Task: estimate the PBE result for Sn2GePb5 (Pmm2) (+2% biaxial strain in the (001) plane).
Answer: volume 40.2 A^3/atom

Task: estimate the PBE result for rock salt InN (Fm-3m) (remark: without LO-TO splitting).
Answer: highest optical phonon frequency at Γ 251 cm-1
In experiments on InN (F-43m), the highest zone-centre phonon is 457 cm⁻¹ (film, Raman scattering).

Task: estimate the PBE result for LaScO3 (P3m1).
Answer: lowest zone-center optical phonon frequency (negative if imaginary) 129.4 cm-1

Task: estimate the PET-OMat-S (machine-learned potential) result for Hf3Ti2CrN6 (Pm).
Answer: ΔE_f -1.55 eV/atom

Task: estimate the PBEsol result for ZrTi2O6 (C2) (+1.5% biaxial strain in the (100) plane, other dimensions held) (remark: doubtful).
Answer: m_h* (harmonic average over directions) 1.753 m_0

Task: estimate the PBEsol result for Al7PAs6 (R3).
Answer: m_e* 0.31 m_0

Q: What does GFN1-xTB (tight binding) give for fluorite-type NiSi2 (+3% biaxial strain in the (001) plane) (remark: without LO-TO splitting)?
A: The highest optical phonon frequency at Γ is 267 cm-1.

Q: What does PET-MAD-S 1.6 (machine-learned potential) give for Sc2InAl3N6 (Amm2)?
A: The ΔE_f is -1.32 eV/atom.

Q: What does WC give for La2I3Br3 (P-6)?
A: The volume is 33.8 A^3/atom.

Task: estimate the PBE result for Fe6PtPd5 (P4/mmm).
Answer: unit-cell edge length a 2.708 Å, lattice parameter c 22.66 Å, D_calc 10.62 g/cc, mean nearest-neighbour distance 2.687 Å, minimum first-shell coordination distance d_min of Pt 2.691 Å and maximum first-shell Pt–neighbour separation r_max 2.708 Å

Q: What does PBEsol give for NiCu5 (C2/m) (-0.75% biaxial strain in the (001) plane)?
A: The volume is 11.0 A^3/atom.

Task: estimate the LDA result for cubic GaN (+1.2% biaxial strain in the (001) plane).
Answer: theoretical lowest direct band-gap energy E_dir 1.866 eV
In experiments on unstrained GaN (zincblende, F-43m), the band gap is 3.3 eV (low temperature).

Q: What does PBE give for CaPbHf2O6 (P4/mmm) (remark: doubtful: it includes the strain energy of another functional's geometry)?
A: The ΔE_f is -2.95 eV/atom.

Q: What does PBE0@PBE give for a two-dimensional (2D) nanosheet of HfNBr (+3% biaxial strain in its plane)?
A: The theoretical bandgap is 3.69 eV.

Q: What does PET-MAD-S 1.6 (machine-learned potential) give for Cs2SiS4 (C2/m)?
A: The bulk elastic modulus is 15 GPa.

Task: estimate the PBE result for NaMn7O7F (P3m1) (-0.8% uniaxial strain along [0001]) (remark: not the ground state).
Answer: net magnetic moment μ 2.19 μB/atom

Q: What does PBEsol give for KAgBrI (R3m) (at 1.5 GPa)?
A: The m_h* (harmonic average over directions) is 0.749 m_0.

Task: estimate the PBE result for CuNiF4 (Cmmm) (-3% uniaxial strain along [100]) (remark: doubtful).
Answer: density of states within about 0.2 eV of the Fermi energy 0.555 states/eV per atom, spin polarization ratio near the Fermi energy 93.94 %, largest local magnetic moment (spin contribution) 1.546 μB, E_strained − E_unstrained 5.701 meV atom⁻¹ and uniaxial stress (+ tensile, − compressive) -4.990 GPa

Task: estimate the r2SCAN result for Li7NbO6 (R3).
Answer: m_e* 2.77 m_0

Task: estimate the HSE06@PBE result for Al2SeS (P-6m2) (-3.6% biaxial strain in the (0001) plane).
Answer: theoretical bandgap 2.22 eV

Task: estimate the optB88-vdW result for LiCuH2 (R-3m) (started as C2/m) (remark: doubtful: it includes the strain energy of another functional's geometry).
Answer: relative total energy (P4/mmm phase taken as zero) -49.77 meV atom⁻¹

Q: What does PBEsol give for Ni2AsBr (P-4m2) (+3.6% uniaxial strain along [100])?
A: The lattice parameter c is 6.607 Å, the D_calc is 6.215 g/cc, the mean nearest-neighbour distance is 2.303 Å, the minimum first-shell coordination distance d_min of Ni is 2.259 Å, the maximum first-shell Ni–neighbour separation r_max is 2.418 Å and the mean strain normal to the load axis is -0.790 %.

Task: estimate the HSE06@PBE result for Cd4S3Se (P3m1).
Answer: theoretical lowest direct band-gap energy E_dir 1.640 eV

Q: What does MACE-MPA-0+D3(BJ) (machine-learned potential) give for Ba2ZrTiO6 (P4/mmm) (-1% biaxial strain in the (001) plane)?
A: The E_strained − E_unstrained is 3.013 meV atom⁻¹ and the mean in-plane stress σ_∥ (positive = tensile) is -3.538 GPa.

Task: estimate the PBEsol result for TaNb2C3 (Cmmm) (on the lattice of TaNb2N3).
Answer: density of states within about 0.4 eV of the Fermi energy 0.317 states/eV per atom

Q: What does MACE-MPA-0+D3(BJ) (machine-learned potential) give for GaB3N2P2 (Pmm2)?
A: The volume is 13.6 A^3/atom.

Q: What does r2SCAN give for Hf3TiO8 (Amm2)?
A: The volume is 10.7 A^3/atom.

Q: What does GFN1-xTB (tight binding) give for Mo2SSe3 (P-3m1) (-0.75% biaxial strain in the (0001) plane) (remark: doubtful: it relaxed to a cell whose proportions differ from the given one's by over 8%)?
A: The m_e* is 1.10 m_0.

Q: What does PBE give for CsCl-type RbCl (-0.5% biaxial strain in the (110) plane)?
A: The ε_∞ (isotropic average) is 2.707.
Experiment gives unstrained RbCl (phase not stated) an electronic permittivity of 2.19 (4 K).

Q: What does spline MEAM (force field) give for fcc Ti?
A: The energy relative to the body-centred cubic (bcc) structure is -72.40 meV atom⁻¹.

Task: estimate the PBE result for HfTiSi2O8 (Pm).
Answer: theoretical lowest direct band-gap energy E_dir 1.761 eV

Q: What does SCAN give for ZrPtS4 (C2/m) (+1.6% uniaxial strain along [001], other dimensions held)?
A: The theoretical lowest direct band-gap energy E_dir is 1.066 eV.